First-principles data

With DFT (r2SCAN), we obtain for VCo4Ga3 [I4/mmm] a volume per atom of 11.7 A^3/atom. With DFT-PBEsol, we obtain for tetragonal La$_{3}$Mg$_{4}$Lu [#123] (+2.25% biaxial strain parallel to (001)) a volume per atom of 28.9 A^3/atom. With PET-OMat-S (machine-learned potential), we obtain for hexagonal close-packed Ti a volume per atom of 17.3 A^3/atom. Experiment gives Ti (P63/mmc) a volume of 17.66 Å³/atom (diffraction). With PET-OMat-S (machine-learned potential), we obtain for HfNb2Si2C5 [P3m1] a volume per atom of 13.2 A^3/atom. Calculations on Hg2Cd3S3Se2 [Imm2] with MACE-MPA-0 (machine-learned potential) yield a volume per atom of 28.2 A^3/atom. With PET-MAD-S 1.6 (machine-learned potential), we obtain for Cd2Zn2Se3Te [C2] (-0.5% biaxial strain in the (001) plane) a volume per atom of 26.9 A^3/atom. With DFT (r2SCAN), we obtain for rhombohedral RbCd$_{4}$P$_{2}$Bi [#166] a volume per atom of 28.2 A^3/atom. Calculations on MgCdSe2 [P3m1] with DFT-PBEsol yield a volume per atom of 27.2 A^3/atom. With SevenNet-0 (machine-learned potential), we obtain for MoReS2Te2 [Imm2] (+1.6% biaxial strain in the (001) plane) a volume per atom of 23.1 A^3/atom. Calculations on MgCu2SiTe4 [I-42m] with DFT-PBEsol yield a volume per atom of 27.3 A^3/atom. With DFT (r2SCAN), we obtain for LaAlTeSe [Pm] (-0.75% uniaxial strain along [010]) a volume per atom of 27.5 A^3/atom. With hybrid DFT (HSE06), we obtain for hexagonal Ba$_{2}$SrI$_{6}$ [#189] (-1.6% [11-20] uniaxial strain) a volume per atom of 40.6 A^3/atom.